First-principles data

Calculations on CrNiSb2 [P63/mmc, No. 194] (on the lattice of NiWSb2) with PBEsol yield a polycrystalline transverse sound velocity of 2.231 km/s and a Debye temperature from elastic constants of 279.6 K.

Calculations on C3Si7 [Cm, No. 8] with r²SCAN yield a shortest center-to-vertex distance in the C coordination polyhedron of 1.876 Å and a distance from C to its farthest first-shell neighbor of 2.001 Å.

With r²SCAN, we obtain for Bi2MgO6 [P-31m, No. 162] a calculated density of 7.714 g/cm³, an average distance from each atom to its closest neighbor of 2.124 Å, a cell parameter a of 5.451 Å, a lattice parameter c of 4.502 Å and a mean Mg-site bond distance (CN = 6) of 2.171 Å.

Calculations on MnNa2I6 [Fm-3m, No. 225] with HSEsol yield a theoretical VBM–CBM gap of 0.0 eV.

With CHGNet 0.3.0 (machine-learned potential), we obtain for Bi2SbS2 [C2/m] (+3% biaxial strain in the (001) plane) (remark: doubtful: it relaxed to a cell whose proportions differ from the given one's by over 8%) a cell volume per atom of 30 Å³/atom.

With r²SCAN, we obtain for Pd2Pt2Co [I4/mmm, No. 139] (at 15 GPa) a magnetization M of 0.7 μ_B/atom.

With HSE06, we obtain for hexagonal LiO [P63/mmc] (-4.5% biaxial strain in the (10-10) plane) a lattice parameter c of 7.268 Å, a calculated density of 2.551 g/cm³, an average distance from each atom to its closest neighbor of 1.735 Å, a shortest center-to-vertex distance in the Li coordination polyhedron of 1.919 Å, a distance from Li to its farthest first-shell neighbor of 2.160 Å and a lattice strain perpendicular to the (10-10) planes of 2.090 %. As measured, unstrained LiO (P63/mmc) has a density of 2.3 g/cm³. As measured, unstrained LiO (hexagonal, P63/mmc) has c = 7.71 Å.

Calculations on VPd2Au [R-3m] with PET-MAD-S 1.6 (machine-learned potential) yield a stiffness matrix element C44 of 39.27 GPa, a Poisson's ratio (Hill) of 0.379, a polycrystalline P-wave velocity of 4.072 km/s, a polycrystalline transverse sound velocity of 1.799 km/s and a Debye temperature from elastic constants of 242.9 K.

With vdW-DF2, we obtain for Nb5TiC3 [R3, No. 146] (remark: doubtful: it includes the strain energy of another functional's geometry) a ΔE_f of -0.5 eV/atom.

Calculations on ThSnSe3 [P21/m] with r²SCAN yield a compression modulus of 38 GPa.

Calculations on Co2ZnGa [I4/mmm] with r²SCAN yield a density of states within about 0.4 eV of the Fermi energy of 0.495 states/eV per atom and a maximum local spin moment of 1.573 μ_B.

Calculations on Pt2Zn4AlSi [P-6m2] with WC yield a density of states within about 0.2 eV of the Fermi energy of 0.161 states/eV per atom.

Calculations on Li2CaAg2As2 [R-3m] (+1.5% uniaxial strain along [0001], other dimensions held) with mBEEF yield a density of states within about 0.2 eV of the Fermi energy of 0.091 states/eV per atom, an E(ε) − E(0) of 1.203 meV atom⁻¹ and a stress along the uniaxial loading direction (positive for tension) of 1.340 GPa.

Calculations on Bi4SrBaO8 [Cm, No. 8] with HSE06+D3 (remark: doubtful: this method may have relaxed the cell to another structure than the given one) yield a theoretical direct band gap of 4.013 eV.

Calculations on SnMoTiS6 [R3, No. 146] with r²SCAN+rVV10 yield a cell volume per atom of 21 Å³/atom.

With r²SCAN+D3(BJ), we obtain for C14H8S6 [P21/c, No. 14] (at 2 GPa) a cell volume per atom of 11 Å³/atom. As measured, C14H8S6 (P21/c) at ambient pressure has a volume of 13.42 Å³/atom (298 K, diffraction).